PBE+U+D3(BJ)-ATM run on TiSc2BaO6 (space group R32) finished: calculated energy band gap = 2.22 eV
r2SCAN run on Al2PAs (space group Cm), on the lattice of Ga2PAs finished: harmonic mean of the directional hole effective masses = 0.312 m0
PBE run on MgSiAs2 (space group R-3m) finished: crystallographic density Dx = 4.360 g/cm3, average nearest-neighbor distance = 2.625 Å, lattice constant a = 3.668 Å, cell length c = 19.83 Å, mean distance between the arsenic site and the 6 closest atoms = 2.692 Å
AM05 run on VZrP2Cl2, isolated sheet, in the ZrVAs2Cl2 lattice finished: mean density of states in a window of roughly ±0.2 eV centred on EF = 0.641 states/eV per atom, electron spin polarization in an energy window around EF = 72.80 %, largest on-site spin moment = 0.850 μB
PBEsol run on LiAgCuTe2 (space group C2/m) finished: average volume per atom = 25.4 Å3/atom
LDA run on NbN (space group P-62m) finished: mean density of states in a window of roughly ±0.2 eV centred on EF = 0.147 states/eV per atom
PET-MAD-S 1.6 (machine-learned potential) run on Ge4WPbO8 (space group P2/m) (remark: without LO-TO splitting) finished: highest-frequency Γ mode without LO–TO splitting = 792 1/cm
PBE run on cubic AlP, +1.2% [110] uniaxial strain finished: harmonic mean of the directional hole effective masses = 0.345 m0, E_strain = 1.144 meV atom⁻¹, uniaxial stress σ (positive in tension) = 1.461 GPa
LDA run on CoMg2 (space group P6222) finished: mean density of states in a window of roughly ±0.4 eV centred on EF = 0.729 states/eV per atom, electron spin polarization in an energy window around EF = -36.55 %, largest on-site spin moment = 0.974 μB
rev-vdW-DF2 run on alpha-MoO3 (space group Pnma) finished: lattice constant a = 14.14 Å, b-axis lattice constant = 3.703 Å, cell length c = 3.903 Å, crystallographic density Dx = 4.680 g/cm3, average nearest-neighbor distance = 1.770 Å, d_min(Mo–any atom) = 1.684 Å; vs experiment: a = 13.855, b = 3.699, c = 3.962 Å (diffraction, on the paper's own axes), density 4.7 g/cm³ (298 K)
rigid-ion Morse (force field) run on CoMgO2 (space group R3m) (remark: not the ground state) finished: average volume per atom = 12.1 Å3/atom
PBE run on YTaO4 (space group P21), +0.8% biaxial strain in the (001) plane (remark: doubtful: it includes the strain energy of another functional's geometry) finished: E_strain = -2.568 meV atom⁻¹